{"formula": "WRuCu2", "sg": "I4/mmm", "xc": "MACE-MPA-0 (machine-learned potential)", "remark": "without LO-TO splitting", "ω_max(Γ) [cm⁻¹]": 226}
{"formula": "InGa2N3", "sg": "P3m1", "case": "on the lattice of InAl2N3", "xc": "DFT (PBEsol)", "calculated lowest direct band-gap energy E_dir [eV]": 0.631}
{"formula": "rhombohedral CuAlSn2O6 (copper aluminum tin oxide)", "sg": "R3", "case": "at 16 GPa", "xc": "DFT (PBEsol)", "volume per atom [Å3/atom]": 10.1}
{"formula": "cubic Ba3SnO (barium tin oxide)", "sg": "Pm-3m", "case": "on the lattice of Sr3SnO", "xc": "DFT (PBEsol)", "lowest optical-branch frequency at the BZ center (negative for an imaginary mode) [cm⁻¹]": 17.19}
{"formula": "orthorhombic AlGaTe3 (aluminum gallium telluride)", "sg": "Cmc2_1", "xc": "r²SCAN+D3(BJ)", "remark": "doubtful", "effective mass of electrons [m0]": 0.27}
{"formula": "cubic Nb-Cd compound NbCd3", "sg": "Pm-3m", "xc": "DFT-LDA", "volume per atom [Å3/atom]": 18.3, "observed": "volume 18.72 Å³/atom (diffraction)"}
{"formula": "orthorhombic AsSbSiZn", "sg": "I2_12_12_1", "xc": "DFT (PBEsol)", "heat of formation [eV/atom]": -0.03}
{"formula": "cubic HgO2 (mercury oxide)", "sg": "Pa-3", "case": "at 5 GPa", "xc": "DFT (r2SCAN)", "unit cell dimension a [Å]": 5.408, "volumetric mass density [g/cc]": 9.767, "average nearest-neighbor distance ⟨dNN⟩ [Å]": 1.759, "shortest O–neighbor distance in the first coordination shell [Å]": 1.460, "first-shell O bond distance (max.) [Å]": 1.460, "volumetric strain [%]": -4.303}
{"formula": "rhombohedral LiSmS2 (lithium samarium sulfide)", "sg": "R-3m", "case": "+1.12% shear strain between [0001] and [11-20]", "xc": "HISS", "net magnetization [μB per atom]": 1.25}
{"formula": "rhombohedral Al5N2P2Sb", "sg": "R3m", "case": "+0.75% uniaxial strain along [11-20]", "xc": "PET-OMat-S (machine-learned potential)", "remark": "without LO-TO splitting", "ω_max(Γ) [cm⁻¹]": 695}
{"formula": "orthorhombic Al3In2As5 (aluminum indium arsenide)", "sg": "Imm2", "xc": "hybrid DFT (HSE06)", "calculated lowest direct band-gap energy E_dir [eV]": 1.711}
{"formula": "orthorhombic H2HfSe", "sg": "Pmn2_1", "case": "+1% uniaxial strain along [100]", "xc": "DFT (r2SCAN)", "volume per atom [Å3/atom]": 12.1}
{"formula": "AgCuHgGeSe4", "sg": "I-4", "xc": "DFT (r2SCAN)", "volume per atom [Å3/atom]": 24.8}
{"formula": "orthorhombic CaInAlS4 (calcium indium aluminum sulfide)", "sg": "Cmcm", "xc": "DFT (r2SCAN)", "unit cell dimension a [Å]": 7.556, "cell length b [Å]": 11.59, "cell length c [Å]": 7.732, "volumetric mass density [g/cc]": 3.042, "average nearest-neighbor distance ⟨dNN⟩ [Å]": 2.365}
{"formula": "Ca2Sn3Al", "sg": "P1", "xc": "optB88-vdW", "volume per atom [Å3/atom]": 27.6}
{"formula": "monoclinic In4SSe2Te", "sg": "Cm", "case": "-3% biaxial strain in the (100) plane", "xc": "r²SCAN+D3(BJ)", "lowest optical-branch frequency at the BZ center (negative for an imaginary mode) [cm⁻¹]": 39.67}
{"formula": "hexagonal Al-Zr-Sn compound AlZr6Sn", "sg": "P-6m2", "xc": "DFT (PBEsol)", "heat of formation [eV/atom]": -0.36}
{"formula": "monoclinic Ni-Bi compound NiBi2", "sg": "C2/m", "case": "at 1.5 GPa", "xc": "DFT (r2SCAN)", "first-shell Bi bond distance (max.) [Å]": 2.888, "volumetric strain [%]": -3.087}
{"formula": "rhombohedral KBiSe2 (potassium bismuth selenide)", "sg": "R3m", "case": "at 6 GPa", "xc": "DFT (r2SCAN)", "unit cell dimension a [Å]": 4.084, "cell length c [Å]": 22.56, "volumetric mass density [g/cc]": 6.209, "average nearest-neighbor distance ⟨dNN⟩ [Å]": 2.952, "shortest Se–neighbor distance in the first coordination shell [Å]": 2.893, "first-shell Se bond distance (max.) [Å]": 3.163}
{"formula": "tetragonal AsBaHMg", "sg": "P4/nmm", "xc": "TASK", "hole eff. mass (directional harmonic avg.) [m0]": 0.614}
{"formula": "monoclinic BaSr3Mg2P4 (barium strontium magnesium phosphide)", "sg": "Cm", "xc": "DFT (PBEsol)", "calculated band-gap energy [eV]": 1.11}
{"formula": "orthorhombic BiInSb2Te6", "sg": "Imm2", "xc": "PET-OMAD-S (machine-learned potential)", "heat of formation [eV/atom]": -0.11}
{"formula": "In2Al3As2Sb3", "sg": "R3m", "case": "-4.5% biaxial strain in the (0001) plane, other dimensions held", "xc": "hybrid DFT (HSE06)", "average nearest-neighbor distance ⟨dNN⟩ [Å]": 2.543, "shortest In–neighbor distance in the first coordination shell [Å]": 2.570, "first-shell In bond distance (max.) [Å]": 2.765}
{"formula": "triclinic CO8Ti3", "sg": "P1", "xc": "DFT (PBEsol)", "hole eff. mass (directional harmonic avg.) [m0]": 3.284}
{"formula": "tetragonal W-Ru-Al compound WRu3Al2", "sg": "P4/mmm", "case": "-2% biaxial strain in the (100) plane", "xc": "HISS", "density of states within about 0.2 eV of the Fermi energy [states/eV per atom]": 0.259, "average in-plane normal stress (+ tensile, − compressive) [GPa]": -9.297}
{"formula": "trigonal CaMn2As2 (calcium manganese arsenide)", "sg": "P-3m1", "xc": "DFT (r2SCAN)", "remark": "not the ground state", "lowest optical-branch frequency at the BZ center (negative for an imaginary mode) [cm⁻¹]": 92.96}
{"formula": "tetragonal Pd-Pt-Ag-Ga compound PdPtAgGa", "sg": "I4/mmm", "xc": "HISS", "volume per atom [Å3/atom]": 15.3}
{"formula": "CaIn2P2", "sg": "R-3m", "xc": "DFT-LDA", "volume per atom [Å3/atom]": 23.4, "observed": "CaIn2P2 (P63/mmc): volume 24.39 Å³/atom (90 K, diffraction)"}
{"formula": "orthorhombic ScInZr2C4 (scandium indium zirconium carbide)", "sg": "Cmmm", "xc": "MACE-MPA-0 (machine-learned potential)", "VRH shear modulus G [GPa]": 72.61, "E_Hill [GPa]": 188.6, "νH": 0.298, "longitudinal sound velocity vl (polycrystalline) [km s⁻¹]": 6.449, "S-wave velocity of the polycrystalline material [km s⁻¹]": 3.457, "Debye temperature from elastic wave velocities [K]": 484.7}
{"formula": "tetragonal BrCl4IRb2Se", "sg": "I4mm", "xc": "DFT (r2SCAN)", "ε∞ (isotropic average)": 3.836, "isotropically averaged refractive index n(λ → ∞)": 1.959, "birefringence Δn (ne − no)": 0.226}
{"formula": "rhombohedral LaSSeY", "sg": "R3m", "xc": "DFT (PBEsol)", "c13 [GPa]": 75.27, "c33 [GPa]": 117.3, "c44 [GPa]": 70.22, "direction-averaged Drude plasma frequency [eV]": 3.958, "basal-plane Drude plasma energy ħω_p [eV]": 4.426, "intraband plasma frequency ωp (E ∥ c) [eV]": 2.797}
{"formula": "triclinic ClISe", "sg": "P1", "xc": "rVV10", "lowest optical-branch frequency at the BZ center (negative for an imaginary mode) [cm⁻¹]": 29.27}